First-principles data

Within r2SCAN, a (001)-oriented surface of RhCo$_{3}$Ni$_{2}$Al$_{6}$ (space group C2/m, no. 12) (slab thickness = 12.2 Å) is found to have a calculated band-gap energy of 0.00 eV.

Within r2SCAN, the (11-20) surface of Cd3Hg2S2Te3 (space group R3m) (6.6 Å film) is found to have a calculated band-gap energy of 1.41 eV.

Within HSE06, a (110)-oriented surface of cubic potassium hexafluorogermanate (slab thickness = 8.7 Å) is found to have a calculated band-gap energy of 8.46 eV.

The (001) surface of Y3Te2S2 (space group C2/m) (21.5 Å film) was studied in HSEsol, where its calculated band-gap energy equals 0.00 eV.

Within HISS, a (110)-oriented surface of V$_{2}$AgO$_{6}$ (space group P$\bar{1}$, no. 2) (slab thickness = 9.9 Å) is found to have a calculated band-gap energy of 2.65 eV.

Within HSE06, the (10-11) surface of Eu2O2S (space group P-3m1) (5.9 Å film) (remark: doubtful) is found to have a calculated band-gap energy of 0.60 eV.

Within AM05, CaMgYZn (space group F$\bar{4}$3m, no. 216) is found to have a calculated band-gap energy of 0.00 eV.

The (010) surface of Sc3TaNb2C6 (space group C2/m) (14.3 Å film) was studied in HSE06, where its calculated band-gap energy equals 0.00 eV.

Within LDA, the (11-20) surface of ZrPtGe (space group P63mc) (8.6 Å film) is found to have a calculated band-gap energy of 0.00 eV.

Within r2SCAN+rVV10, Sn$_{2}$SSe$_{3}$ (space group Cm, no. 8) is found to have a calculated band-gap energy of 1.08 eV.

Within HSE06, a (010)-oriented surface of Pb$_{3}$S$_{2}$Te (space group C2/c, no. 15) (slab thickness = 19.5 Å) is found to have a calculated band-gap energy of 0.78 eV.

The (101) surface of CuInSn (space group P42/mmc) (7.3 Å film) was studied in HSE06, where its calculated band-gap energy equals 0.00 eV.

A (100)-oriented surface of GdPt$_{2}$Ge$_{2}$ (space group P4/nmm, no. 129) (slab thickness = 8.5 Å) was studied in r2SCAN, where its calculated band-gap energy equals 0.00 eV.

Within HISS, a (001)-oriented surface of YAgS$_{2}$ (space group P$\bar{4}$2$_{1}$m, no. 113) (slab thickness = 8.2 Å) is found to have a calculated band-gap energy of 3.50 eV.

A (001)-oriented surface of CsHgBrI$_{2}$ (space group P2$_{1}$/m, no. 11) (slab thickness = 8.2 Å) was studied in HISS, where its calculated band-gap energy equals 3.85 eV.

GdAlF$_{6}$ (space group Fm$\bar{3}$m, no. 225) was studied in HISS, where its calculated band-gap energy equals 10.53 eV.

Within PBEsol, a (010)-oriented surface of strontium disulfide (space group C2/c, no. 15) (slab thickness = 6.7 Å) is found to have a calculated band-gap energy of 1.18 eV. When SrS2 (C2/c) is measured, the band gap is 2.47 eV (nanostructure, diffuse reflectance).

A (100)-oriented surface of Mg$_{3}$MoN$_{4}$ (space group C2/m, no. 12) (slab thickness = 9.0 Å) was studied in r2SCAN+D3(BJ), where its calculated band-gap energy equals 2.60 eV.

Within r2SCAN, LaZnSi (space group P6$_{3}$/mmc, no. 194) is found to have a calculated band-gap energy of 0.00 eV.

A (100) thin film of potassium manganese fluoride (~9 Å thick, outermost F replaced by Cl) was studied in HSE12, where its calculated band-gap energy equals 4.78 eV.

Within PBEsol, Sc$_{3}$Ir$_{2}$Co (space group Cmmm, no. 65) is found to have a calculated band-gap energy of 0.00 eV.

Within HSE06, the (100) surface of Si3Ge2Sn (space group I-4m2) (4.0 Å film, hydrogen-capped) is found to have a calculated band-gap energy of 2.01 eV.

niobium pentoxide (space group C2/m, no. 12) was studied in AM05 (remark: doubtful: a label or description may not fit the structure that was computed), where its calculated band-gap energy equals 2.42 eV. In experiments on Nb2O5 (phase not stated), the band gap is 3.4 eV (n-type).

A two-dimensional crystal of Bi$_{2}$Sb$_{4}$S$_{4}$Te$_{5}$ (space group Cm, no. 8) (1L nanosheet) was studied in HSE06+D3(BJ), where its calculated band-gap energy equals 0.95 eV.